DFT results

Hg<sub>5</sub>FeZr<sub>6</sub> (space group #71) was studied in PBEsol, where its atomic volume equals 20.0 A^3/atom. BiSc<sub>8</sub>SbTe<sub>6</sub> (space group #42) (uniaxial strain ε = +2% along [010]) was studied in SevenNet-0 (machine-learned potential), where its atomic volume equals 26.0 A^3/atom. Within HSE06+D3, Xe (xenon) (space group #194) is found to have an atomic volume of 72.0 A^3/atom. Within PBEsol, Cu<sub>6</sub>TaTi<sub>2</sub> (space group #191) (at a pressure of 4.5 GPa) is found to have an atomic volume of 12.7 A^3/atom. ZnHf<sub>8</sub> (space group #139) (at a pressure of 3 GPa) was studied in PET-MAD-S 1.6 (machine-learned potential), where its atomic volume equals 20.6 A^3/atom. Hf2NbVN4 (space group P-1) (P-1 order with 60% unlike pairs) was studied in PBEsol, where its atomic volume equals 10.6 A^3/atom. SnW<sub>4</sub>V<sub>4</sub> (space group #44) (at a pressure of 4 GPa) was studied in PBEsol, where its atomic volume equals 14.8 A^3/atom. ordered Cd<sub>0.25</sub>Hg<sub>0.75</sub>S (space group #7) was studied in PBEsol, where its atomic volume equals 25.3 A^3/atom. Within PBEsol, Bi<sub>2</sub>O<sub>5</sub> (space group #15) is found to have an atomic volume of 13.6 A^3/atom. RuSr<sub>3</sub>O<sub>6</sub> (space group #12) (uniaxial strain ε = -1.5% along [100]) was studied in PBEsol, where its atomic volume equals 14.3 A^3/atom. Within HISS, CaIrNi (space group Imma) is found to have an atomic volume of 16.3 A^3/atom. Within SevenNet-l3i5 (machine-learned potential), Gd2AgPtAl8Ge4 (space group C2/m) is found to have an atomic volume of 20.1 A^3/atom. Within r2SCAN+D3(BJ), C32H22Br2O2 (space group P-1) (at 2 GPa) is found to have an atomic volume of 9.0 A^3/atom. In experiments on C32H22Br2O2 (P-1) at ambient pressure, the volume is 10.48 Å³/atom (153 K, diffraction). Within r2SCAN, Sn<sub>3</sub>TiS<sub>7</sub>Se (space group #160) (uniaxial strain ε = -1% along [0001]) is found to have an atomic volume of 23.2 A^3/atom. HgTa<sub>8</sub> (space group #139) was studied in PET-OMAD-S (machine-learned potential), where its atomic volume equals 17.9 A^3/atom. Within r2SCAN, Ba2PBr (space group R-3m) is found to have an atomic volume of 37.6 A^3/atom. Sn<sub>2</sub>CrO<sub>6</sub> (space group #136) (uniaxial strain ε = -0.8% along [110]) was studied in PBEsol, where its atomic volume equals 11.2 A^3/atom. Within SevenNet-0 (machine-learned potential), AlIn<sub>5</sub>N<sub>3</sub>As<sub>3</sub> (space group #156) is found to have an atomic volume of 21.1 A^3/atom. Within r2SCAN, KSbF<sub>6</sub> (potassium hexafluoroantimonate) (space group #225) (uniaxial strain ε = +1.5% along [001]) is found to have an atomic volume of 23.2 A^3/atom. Mn<sub>3</sub>Ru<sub>5</sub> (space group #139) was studied in MACE-MPA-0 (machine-learned potential) (remark: not the ground state), where its atomic volume equals 13.3 A^3/atom. Cd<sub>2</sub>BO<sub>3</sub>F (space group #167) was studied in AM05, where its atomic volume equals 20.7 A^3/atom. K<sub>2</sub>ZnH<sub>4</sub> (potassium tetrahydridozincate) (space group #139) was studied in LDA, where its atomic volume equals 13.1 A^3/atom. Within PET-OMat-S+D3(BJ) (machine-learned potential), CH<sub>4</sub>N<sub>2</sub>Te (space group #62) is found to have an atomic volume of 13.3 A^3/atom. Within r2SCAN+D4, In<sub>3</sub>S<sub>4</sub> (space group #12) is found to have an atomic volume of 22.8 A^3/atom. When In3S4 (Fd-3m) is measured, the volume is 22.02 Å³/atom (diffraction). A-type yttrium oxide (uniaxial strain ε = -1% along [11-20]) was studied in r2SCAN, where its atomic volume equals 13.5 A^3/atom. When unstrained Y2O3 (Ia-3) is measured, the volume is 15.07 Å³/atom (298 K, diffraction). Within PET-OMat-S (machine-learned potential), MgHf2Ni9 (space group P4/mmm) (+2.4% biaxial strain in the (001) plane) is found to have an atomic volume of 12.8 A^3/atom. Within rev-vdW-DF2, Ge<sub>2</sub>MnTe<sub>4</sub> (space group #166) ((0001) in-plane biaxial strain of +1.5%) is found to have an atomic volume of 27.5 A^3/atom. Pu<sub>2</sub>SOCl<sub>2</sub> (space group #115) was studied in HSE06, where its atomic volume equals 22.1 A^3/atom. ordered In<sub>0.75</sub>Al<sub>0.25</sub>Sb (space group #10) was studied in PBEsol, where its atomic volume equals 26.5 A^3/atom. Within r2SCAN, Au<sub>5</sub>HfY<sub>4</sub> (space group #123) is found to have an atomic volume of 22.3 A^3/atom. Within vdW-DF-cx, ZrIn<sub>2</sub>Cl<sub>6</sub> (space group #162) (at a pressure of 1.5 GPa) is found to have an atomic volume of 27.9 A^3/atom. Within MACE-MPA-0+D3(BJ) (machine-learned potential), ZrMo<sub>2</sub>O<sub>8</sub> (zirconium molybdate) (space group #164) is found to have an atomic volume of 17.4 A^3/atom. In experiments on ZrMo2O8 (C2/c), the volume is 13.00 Å³/atom (diffraction).